Calculated properties

DFT-PBEsol predicts that ilmenite MgSnO3 has a volume per atom of 11.3 Å³ per atom.
PBE+D3(BJ) predicts that orthorhombic ordered Sb2Se1.5Te1.5 (space group No. 31) has a volume per atom of 28.8 Å³ per atom.
DFT-PBEsol predicts that SnPb3Ge4Si4 (space group Cm) has a volume per atom of 26.5 Å³ per atom.
DFT (LDA) gives rhombohedral MgIn (space group No. 166) a volume per atom of 22.1 Å³ per atom. Measurements on MgIn (P4/mmm) find a volume of 23.03 Å³/atom (diffraction).
MACE-MPA-0 (machine-learned potential) predicts that orthorhombic B3As2Sb (space group No. 44) has a volume per atom of 15.2 Å³ per atom.
DFT-PBE gives orthorhombic PtPdGeSi (space group No. 31) a volume per atom of 16.0 Å³ per atom.
DFT-PBE gives rhombohedral NaLiTaNbO6 (space group No. 146) a volume per atom of 11.7 Å³ per atom.
DFT-PBEsol predicts that monoclinic HfGe2SiO8 (space group No. 10) has a volume per atom of 9.7 Å³ per atom.
DFT-PBEsol predicts that hexagonal Ti3Co3SiGe2 (space group No. 174) has a volume per atom of 13.1 Å³ per atom.
PET-OMat-S (machine-learned potential) gives hexagonal Th2Co3Au (space group No. 187) a volume per atom of 19.7 Å³ per atom.
DFT-PBEsol predicts that rhombohedral perovskite BiAlO3 has a volume per atom of 11.0 Å³ per atom.
DFT-PBEsol predicts that HfZrO4 (space group Pc) has a volume per atom of 11.1 Å³ per atom.
DFT-PBE predicts that monoclinic ordered In0.75Ga0.25Sb (space group No. 8) has a volume per atom of 34.9 Å³ per atom.
DFT-r2SCAN predicts that trigonal Ti3CN2 (space group No. 164) has a volume per atom of 9.7 Å³ per atom.
DFT-PBEsol predicts that orthorhombic MnFe3 (space group No. 65) has a volume per atom of 10.8 Å³ per atom.
SevenNet-l3i5 (machine-learned potential) predicts that monoclinic InGaAl2O6 (space group No. 8) has a volume per atom of 11.2 Å³ per atom.
PET-MAD-S 1.6 (machine-learned potential) gives AlGaAs2 (space group P3m1) a volume per atom of 22.9 Å³ per atom.
PBE+D3(BJ) predicts that trigonal VSe2 (space group No. 164) (remark: not the ground state) has a volume per atom of 18.8 Å³ per atom.
DFT-PBEsol gives B20 MnSi (space group P213) a volume per atom of 11.2 Å³ per atom. In the lab, it shows a volume of 11.84 Å³/atom (diffraction).
SCAN gives zinc-blende ScN a volume per atom of 14.5 Å³ per atom. When ScN (Fm-3m) is measured, the volume is 10.94 Å³/atom (diffraction).
DFT-PBEsol predicts that trigonal NbGaC2 (space group No. 164) has a volume per atom of 12.8 Å³ per atom.
DFT-r2SCAN gives geikielite (MgTiO3) a volume per atom of 10.2 Å³ per atom. In the lab, it shows a volume of 10.25 Å³/atom (diffraction).
PET-OMat-S (machine-learned potential) gives Al3BP4 (space group P-43m) a volume per atom of 18.3 Å³ per atom.
DFT-PBEsol predicts that TiNbO4 (space group Cmmm) has a volume per atom of 11.0 Å³ per atom.
MACE-MPA-0 (machine-learned potential) gives C54 TiSi2 a volume per atom of 14.0 Å³ per atom. As measured, it has a volume of 14.14 Å³/atom (diffraction).
PET-OMAD-S (machine-learned potential) gives cubic ZnIn2S4 a volume per atom of 21.2 Å³ per atom. Measurements on it find a volume of 21.21 Å³/atom (diffraction).
DFT-PBE gives orthorhombic TaVN2 (space group No. 44) a volume per atom of 9.9 Å³ per atom.
DFT-PBEsol gives beta-ZrSi a volume per atom of 17.3 Å³ per atom. Experiment gives it a volume of 17.49 Å³/atom (diffraction).
DFT-PBEsol predicts that Heusler LaCu2In has a volume per atom of 19.4 Å³ per atom. In the lab, it shows a volume of 20.04 Å³/atom (diffraction).
MACE-MPA-0 (machine-learned potential) predicts that PtNi6 (space group C2/m) has a volume per atom of 11.7 Å³ per atom.
DFT-PBE predicts that monoclinic Sc3Al2GaN6 (space group No. 12) has a volume per atom of 10.2 Å³ per atom.
SevenNet-l3i5+D3(BJ) (machine-learned potential) predicts that alpha-PtO2 (space group No. 164) has a volume per atom of 11.9 Å³ per atom.